Computed values

* rutile HfO2 in P42/mnm: MS2 (remark: doubtful: it includes the strain energy of another functional's geometry) energy relative to the P21/c structure 51.76 meV/atom
* AlBN₂ in Cm, #8, -1% biaxial strain in the (001) plane: PBE (remark: doubtful) hole mass (harmonic mean over directions) 0.939 m_e
* A15 Nb₃Al, -0.5% biaxial strain in the (110) plane: PBEsol density of states within about 0.2 eV of the Fermi level 1.390 states/eV per atom, mean in-plane stress, positive in tension -0.270 GPa
* ScInBi₂O₆ in R3, #146: r2SCAN mean electron mass 0.72 electron masses
* ordered Zr₀.₅Ti₀.₅O₂ in Pmmm, #47: rigid-ion Morse (force field) volume 12 Å³ per atom
* rocksalt LiCl in Fm-3m, #225, -1% biaxial strain in the (001) plane: HSE06 computed band gap 8.0 eV [expt.: unstrained LiCl (NaCl structure, Fm-3m): band gap = 9.4 eV]
* CoPtNi₂Si₄ in Pm, #6, +2.4% biaxial strain in the (001) plane, other dimensions held: GFN1-xTB (tight binding) (remark: doubtful: it relaxed to a cell whose proportions differ from the given one's by over 8%) energy relative to the unstrained cell 14.02 meV/atom, mean in-plane stress, positive in tension 6.223 GPa
* AlCN₂ in P6₃/mmc, #194, on the lattice of InCN2: PBEsol (remark: doubtful) density of states within about 0.2 eV of the Fermi level 0.245 states/eV per atom
* ordered Mg₀.₅Zn₀.₅Ga₂O₄ in F-43m, #216, +2.4% biaxial strain in the (110) plane: SevenNet-l3i5 (machine-learned potential) volume 11 Å³ per atom
* ZrTaV₂Si₄ in Pmmm, #47: PBEsol density 6.899 g/cm³, mean distance to the nearest neighbour 2.537 Å, lattice constant a 3.476 Å, lattice constant b 4.468 Å, lattice constant c 7.537 Å, mean distance from the Zr site to its 12 nearest neighbours 2.795 Å
* Ga₅AlP₂As₄ in R3, #146, at 6 GPa: PBE hole mass (harmonic mean over directions) 0.209 m_e
* ordered ZnS₀.₅Se₀.₅ in P3m1, #156, at 3 GPa: PBE computed band gap 1.5 eV
* W₃SnS₃Se₅ in P3m1, #156: rSCAN density of states within about 0.4 eV of the Fermi level 0.141 states/eV per atom
* ordered Sn₀.₈₇₅Si₀.₁₂₅ in P-43m, #215: LDA bulk modulus 50 GPa
* TaSi in Cmmm, #65: r2SCAN density of states within about 0.2 eV of the Fermi level 0.388 states/eV per atom, mean Fermi velocity 8.818 10⁵ m/s
* Sr2RuTiO6 in P4/mmm, -0.8% biaxial strain in the (001) plane: PBE (remark: doubtful) largest spin moment on one atom 0.478 μB
* GeSnO₃ in Pm-3m, #221: PBEsol computed band gap 1.7 eV
* MgCdWGeO₆ in R3, #146: r2SCAN mean electron mass 1.20 electron masses
* CuZnNI in R3m, #160: SevenNet-0 (machine-learned potential) (remark: without LO-TO splitting) top optical phonon 348 cm⁻¹
* ordered Ge₀.₇₅Si₀.₂₅ in P6₃mc, #186: GFN1-xTB (tight binding) (remark: without LO-TO splitting) top optical phonon 323 cm⁻¹
* Hf2Zr2TiN5 in R-3m: PBEsol lattice constant a 3.164 Å, lattice constant c 38.59 Å, density 9.786 g/cm³, mean distance to the nearest neighbour 2.220 Å
* Ta₂NbN₃ in Pmc2₁, #26: PET-OMat-S (machine-learned potential) volume 12 Å³ per atom
* Hf3Nb3C4 in P3m1: rSCAN (remark: doubtful: it includes the strain energy of another functional's geometry) energy of formation -0.7 eV per atom
* orthorhombic MgSiN2 in Pna21, +2% uniaxial strain along [100]: MS2 computed smallest direct gap 4.607 eV [expt.: MgSiN2 (Pna21): smallest direct gap = 6.35 eV (film, optical transmittance)]